Calculated properties

Formula; Space group; Case; Method; Result; measured
Al₃B₅As₈; No. 8; -; DFT-LDA; volume per atom 16.9 Å^3/atom; -
ordered CdTe₀.₅Se₀.₅; No. 8; -1.5% uniaxial strain along [010]; HSE06@PBE; computed band gap 1.10 eV; -
KCdI3; Pm-3m; at 2 GPa; DFT (PBEsol); softest optical mode frequency at q = 0 (negative if unstable) -26.61 cm-1; -
ZrTiO4; P-4m2; at 12 GPa; PET-MAD-S 1.6 (machine-learned potential); volume per atom 10.0 Å^3/atom; -
body-centered cubic Ni; -; -; DFT (PBEsol); "electronic density of states near the Fermi level (within about 0.2 eV) 1.721 states/eV per atom; mean carrier speed at the Fermi energy 2.642 10⁵ m/s; electron spin polarization in an energy window around EF -55.93 %; largest on-site spin moment 0.538 μ_B; structural energy difference ΔE relative to the fcc phase 104.2 meV/atom"; Ni (Fm-3m): ordered moment 0.6 μB (for Ni, reduced to saturation at 0 K)
MgZn₂O₃ (magnesium zinc oxide); No. 156; -; LDA (VWN); computed band gap 1.31 eV; MgZn2O3 (alloy, P63mc): band gap 3.99 eV (film, optical transmission)
ordered ZrS₁.₅Te₀.₅; No. 156; -; DFT-LDA; electronic density of states near the Fermi level (within about 0.2 eV) 0.434 states/eV per atom; -
AuNiO2; P63/mmc; -1.5% uniaxial strain along [1-100]; DFT (PBEsol); net magnetization 0.19 μB per atom; -